Simulation summary

- Cs2CdSe2O6 (R-3m), +1.5% biaxial strain in the (10-10) plane, other dimensions held: GGA-PBE (remark: doubtful) harmonic mean of the directional hole effective masses 5.919 m0
- cubic diamond (C): rev-vdW-DF2 polycrystalline P-wave velocity 17.91 km s⁻¹, polycrystalline shear wave velocity 12.15 km s⁻¹, Debye temperature ΘD from the average sound velocity 2209 K; vs measured: longitudinal speed of sound = 18.3 km/s (diamond, average longitudinal velocity), transverse speed of sound = 12.8 km/s (diamond), Debye temperature = 2230 K (diamond, low-temperature value)
- Cd3BN3 (P4/mmm): SevenNet-l3i5 (machine-learned potential) average volume per atom 14 Å3/atom
- ordered WS1.25Se0.75 (P3m1), (0001) in-plane biaxial strain of -3%: DFT-LDA CBM effective mass 0.48 m0
- Sn3SiGe2 (Imm2), (001) in-plane biaxial strain of +2%: r²SCAN (remark: doubtful) DOS near EF (about ±0.2 eV) 0.061 states/eV per atom
- TiC (P63/mmc): PET-OMAD-S (machine-learned potential) average volume per atom 12 Å3/atom; vs measured: TiC (Fm-3m): volume = 10.13 Å³/atom (diffraction)
- breithauptite (NiSb) (P63/mmc): GGA-PBEsol average volume per atom 17 Å3/atom; vs measured: volume = 17.22 Å³/atom (diffraction)
- B1 RbF, (110) in-plane biaxial strain of -2%: RPBE+D3 average volume per atom 25 Å3/atom; vs measured: unstrained RbF (Fm-3m): volume = 22.43 Å³/atom (diffraction)